Simulation summary

[PBE+D3] beta-CdTeO3 (Pnma, No. 62): ΔH_f = -1.13 eV atom⁻¹; vs expt.: CdTeO3 (phase not stated): formation enthalpy -645.6 kJ/mol (crystalline)
[rVV10] B1 Na1 O2 (R-3c, No. 167): average volume per atom = 10.9 Å³/atom; vs expt.: volume 11.08 Å³/atom (diffraction)
[BLYP] β-pyrochlore CsOs2O6: spin moment at the Os site = 0.00 μB
[vdW-DF2] stannite Cu2ZnSnSe4: unit cell dimension a = 5.956 Å, cell parameter along the c axis = 11.913 Å; vs expt.: a = 5.692 Å (polycrystal, powder X-ray diffraction)
[DFT (r2SCAN)] Nb5 Si3 (I4/mcm, No. 140): unit cell dimension a = 6.582 Å, cell parameter along the c axis = 11.873 Å; vs expt.: a = 10.08, c = 5.077 Å (β (T1))
[DFT-LDA] B11 Li6 O22 Rb5 (C2, No. 5): average volume per atom = 11.7 Å³/atom; vs expt.: volume 12.34 Å³/atom (153 K, diffraction)
[DFT (PBE)] MoSi2-type OsAl2: ΔH_f = -0.55 eV atom⁻¹
[DFT (r2SCAN)] calcite-type CoCO3: unit cell dimension a = 4.653 Å, cell parameter along the c axis = 14.821 Å; vs expt.: a = 4.68 Å (cobaltocalcite)
[BLYP] Bi4 Ce3 Pd3 (I-43d, No. 220) (remark: in its own antiferromagnetic order): total magnetic moment per atom = 0.00 μ_B/atom
[optB86b-vdW] calcite-type MnCO3: shear modulus (isotropic average) = 45.4 GPa, tensile modulus (isotropic) = 119 GPa, isotropic transverse contraction ratio = 0.312, elastic tensor component C11 = 208 GPa, elastic tensor component C12 = 88.2 GPa, elastic tensor component C13 = 70.8 GPa; vs expt.: C11 224 GPa (Brillouin scattering), C12 93 GPa (Brillouin scattering), C13 76 GPa (Brillouin scattering)
[PBE0] Ga4SnSe7 (Pc): calculated band gap E_g = 3.17 eV; vs expt.: band gap 2.55 eV (monoclinic, single crystal)
[HSE06+D3] Sr(N3)2 (Fddd): ε_s = 6.3; vs expt.: static permittivity 8.3
[PBE+D3] Cl4 Ta1 (C2/m, No. 12): unit cell dimension a = 11.859 Å, lattice parameter b = 6.773 Å, cell parameter along the c axis = 8.230 Å, β angle = 131.62 °; vs expt.: a = 11.898, b = 6.775, c = 8.145 Å (diffraction cell quoted from ICSD 402406, on the paper's own axes)
[DFT (PBE)] Bi1 Te2 Tl1 (R-3m, No. 166): average volume per atom = 36.3 Å³/atom
[rVV10] Au1 Si3 Sr1 (I4mm, No. 107): P-wave velocity = 4.52 km s⁻¹, transverse sound velocity = 2.41 km s⁻¹, Debye temperature = 294 K; vs expt.: Debye temperature 410 K (BaNiSn3 type, polycrystal, calorimetric, specific heat)
[vdW-DF3-opt2] Gd1 Rh1 (Pm-3m, No. 221): spin moment at the Gd site = 6.95 μB, spin moment at the Rh site = 0.07 μB
[DFT (PBEsol)] aragonite CaCO3 (remark: of the electrons alone, at long wavelengths): refractive index (RI) = 1.72, birefringence δ = 0.176; vs expt.: refractive index 1.61 (aragonite, at 589 nm, mean over polarisations), size of the birefringence 0.155 (aragonite, at 589 nm, gamma minus alpha)
[SCAN] geversite (PtSb2): unit cell dimension a = 6.460 Å; vs expt.: a = 6.43 Å (powder X-ray diffraction with silicon standard)
[rVV10] rhombohedral BiI3 (R-3, No. 148): average volume per atom = 43.3 Å³/atom; vs expt.: volume 42.23 Å³/atom (diffraction)
[HSE06+D3] half-Heusler TiNiSn: average volume per atom = 16.2 Å³/atom; vs expt.: volume 17.47 Å³/atom (diffraction)
[G₀W₀@r2SCAN] Mg3Al2Si3O12 garnet, on the r2SCAN structure: calculated band gap E_g = 8.65 eV; vs expt.: band gap 8.7 eV (pyrope, 300 K, normal-incidence specular reflectance)
[DFT (PBE)] Ga1 N1 Ti2 (P63/mmc, No. 194): shear modulus (isotropic average) = 110 GPa, tensile modulus (isotropic) = 267 GPa, isotropic transverse contraction ratio = 0.218, elastic tensor component C11 = 299 GPa, elastic tensor component C12 = 77.2 GPa, elastic tensor component C13 = 97.7 GPa
[DFT-LDA] Ge1 S3 Sn1 (P21/c, No. 14): average volume per atom = 22.6 Å³/atom; vs expt.: volume 24.47 Å³/atom (diffraction)
[rVV10] Ba1 O6 Sr1 Ti2 (Fm-3m, No. 225): average volume per atom = 12.7 Å³/atom
[LAK] In1 Rb1 S2 (C2/c, No. 15): unit cell dimension a = 11.265 Å, lattice parameter b = 11.265 Å, cell parameter along the c axis = 15.643 Å, β angle = 100.49 °; vs expt.: a = 11.065, b = 11.064, c = 15.58 Å (single crystal, 153 K, single-crystal X-ray diffraction, on the paper's own axes)
[DFT (PBEsol)] Fe2 O4 Si1 (Pnma, No. 62): ΔH_f = -1.66 eV atom⁻¹; vs expt.: formation enthalpy -1479.4 kJ/mol (fayalite, 298 K, calorimetry)
[PBE+D3] Ce1 In3 (Pm-3m, No. 221): average volume per atom = 25.1 Å³/atom; vs expt.: volume 25.80 Å³/atom (diffraction)
[r2SCAN+D4] Cu2 Y1 (Imma, No. 74): ΔH_f = -0.22 eV atom⁻¹
[DFT (r2SCAN)] Na3Sn2ClF6 (R-3c): ΔH_f = -2.59 eV atom⁻¹
[G₀W₀@HSE06] tetragonal CaWO4, on the r2SCAN structure: calculated band gap E_g = 6.90 eV
[r2SCAN+D4] palmierite-type Sr3(PO4)2: B_0 = 100 GPa; vs expt.: bulk modulus 89.5 GPa (powder, room-temperature synchrotron XRD in multianvil press to 20 GPa)
[HISS] rock salt EuTe, on the r2SCAN+rVV10 structure: calculated band gap E_g = 1.15 eV; vs expt.: band gap 2.0 eV (4f-5d, optical spectroscopy)